First-principles data

According to DFT (PBEsol), Hg substituting for Ga in a sheet of gallium selenide (GaSe) (under -1% of biaxial strain in its plane, 25% Hg) (remark: doubtful) has a work function of 5.96 eV.
At the DFT (PBE) level, Sb substituting for Sn (next to 3 S and 3 Se) in Pb3Sn2S4Se (space group Cm, monoclinic) (1 in 6) shows a substitution energy of 1.05 eV.
At the DFT-LDA level, the (110) surface of TaMo4 (space group I4/m) (14.9 Å film) shows a work function of 4.13 eV.
According to vdW-DF-cx, the (11-20) surface of ordered InP0.8Sb0.2 (space group R3m, rhombohedral) (6.4 Å film) has a theoretical smallest direct gap of 0.530 eV.
At the DFT (PBE) level, a neutral Zr antisite on the Hf site in ordered Hf0.5Zr0.5C (space group R-3m, rhombohedral) (28-atom cell, from the pure elements) shows a defect formation energy of 0.15 eV.
At the DFT (PBE) level, Ga substituting for Si in Si4GeC3 (space group P-43m, cubic) (6.25% Ga) shows a density of states within about 0.4 eV of the Fermi level of 0.180 states/eV per atom.
At the DFT (PBEsol) level, a neutral Ni antisite on the Pt site in L12 NiPt3 (32-atom cell) shows a mean outward shift of the defect site's first shell of neighbours of -0.036 Å and a largest shift of a host atom of 0.045 Å.
At the r2SCAN+D4 level, bismuth sulfide (Bi2S3) (space group R-3m, rhombohedral) shows a theoretical band gap of 0.81 eV. Experiment gives Bi2S3 (Pnma) a band gap of 1.3 eV (298 K).
According to DFT (PBE), hexagonal cadmium sulfide has a volume of 26.2 Å³/atom. Experiment gives CdS (P63mc) a volume of 25.12 Å³/atom (diffraction).
At the DFT (PBE) level, the (110) surface of chalcopyrite copper gallium sulfide (7.6 Å film) shows an ionization energy of 5.34 eV.
According to PBEsol+D3, a free-standing 2D crystal of SnSSe (space group P2/m, monoclinic) (3 layers) has an electron affinity of 5.23 eV.
According to rSCAN, a thin (0001)-oriented layer of lanthanum (La) (about 9 Å thick, with Sc for the outermost La) has a theoretical band gap of 0.00 eV.
According to PBEsol+D3(BJ), the (100) surface of Zn3S2Se (space group Imm2, orthorhombic) (9.6 Å film) has a surface energy of 0.82 J/m2.
At the r2SCAN meta-GGA level, the (110) surface of VW2Si6 (space group Immm, orthorhombic) (8.8 Å film) (remark: doubtful: it includes the strain energy of another functional's geometry) shows a surface energy of 2.37 J/m2.
According to r2SCAN meta-GGA, a thin (010)-oriented layer of ordered Sn0.5Ge0.25Si0.25 (about 8 Å thick (on the ordered crystal's own axes), with C for the outermost Ge) has a work function of 4.20 eV.
At the r2SCAN meta-GGA level, ordered Al0.25In0.75Sb (space group P-43m, cubic) shows a volume of 33.7 Å³/atom.